AuSr2Ge (Amm2, No. 38) (in the Sr2IrGe lattice) was studied in rSCAN, where its calculated band gap E_g equals 0.00 eV. Ni2SrBaSi2 (P4mm, No. 99) was studied in r2SCAN, where its bulk modulus equals 28 GPa. SnSe2 (R-3m, No. 166) was studied in LDA, where its volume per atom equals 25.3 Å3/atom. Experiment gives SnSe2 (P-3m1) a volume of 25.74 Å³/atom (diffraction). ZnSmMg (P-62m, No. 189) was studied in PET-OMat-S (machine-learned potential), where its G_VRH equals 15.14 GPa, its Young's modulus (Voigt–Reuss–Hill average) equals 41.13 GPa, its elastic modulus C11 equals 67.50 GPa, its elastic modulus C12 equals 32.90 GPa, its elastic modulus C13 equals 46.20 GPa and its elastic modulus C33 equals 51.55 GPa. Within optPBE-vdW, 8H-ZnS (12 GPa) is found to have a volume per atom of 17.9 Å3/atom. Measurements on ZnS (8-layer polytype, P63mc) at ambient pressure find a volume of 19.71 Å³/atom (diffraction). Within PBEsol, NiK2Br5 (I4mm, No. 107) is found to have a volume per atom of 30.6 Å3/atom. Within r2SCAN-L, TiRuCN (P-3m1) is found to have a density of states N(E) averaged over approximately E_F ± 0.2 eV of 0.674 states/eV per atom. Within vdW-DF2, SrMg2Ag4 (I4/mmm) (remark: doubtful) is found to have a density of states N(E) averaged over approximately E_F ± 0.2 eV of 0.357 states/eV per atom.